1. MoVSi$_{2}$ (space group #10): PET-OMAD-S (machine-learned potential) cell volume per atom 13.3 Å³/atom
2. LuSeF (space group #63): PET-MAD-S 1.6 (machine-learned potential) cell volume per atom 20.4 Å³/atom
3. W$_{3}$Co (space group #223): HSE12s (remark: doubtful) cell volume per atom 15.1 Å³/atom
4. ordered Mg$_{0.5}$Zn$_{0.5}$PbAs$_{2}$ (space group #82): r2SCAN+rVV10 cell volume per atom 27.5 Å³/atom
5. TaMoCN (space group #160): r2SCAN cell volume per atom 10.8 Å³/atom
6. Ta$_{2}$W$_{2}$Ti (space group #2): PBEsol cell volume per atom 16.5 Å³/atom
7. Heusler ZrAu$_{2}$In (space group #225): vdW-DF2 cell volume per atom 21.8 Å³/atom; vs expt.: volume = 19.05 Å³/atom (diffraction)
8. MgBi$_{4}$O$_{8}$ (space group #2), +2% biaxial strain in the (001) plane: HSE06 cell volume per atom 15.7 Å³/atom
9. Ga$_{3}$Al$_{2}$P$_{4}$Bi (space group #160): PBEsol cell volume per atom 22.2 Å³/atom
10. SbNO (space group I212121): PET-OMat-S (machine-learned potential) cell volume per atom 20.6 Å³/atom
11. AgCuHgSnS4 (space group I-4): vdW-DF2 cell volume per atom 25.9 Å³/atom
12. CoIrPt$_{8}$ (space group #83): rVV10 cell volume per atom 15.7 Å³/atom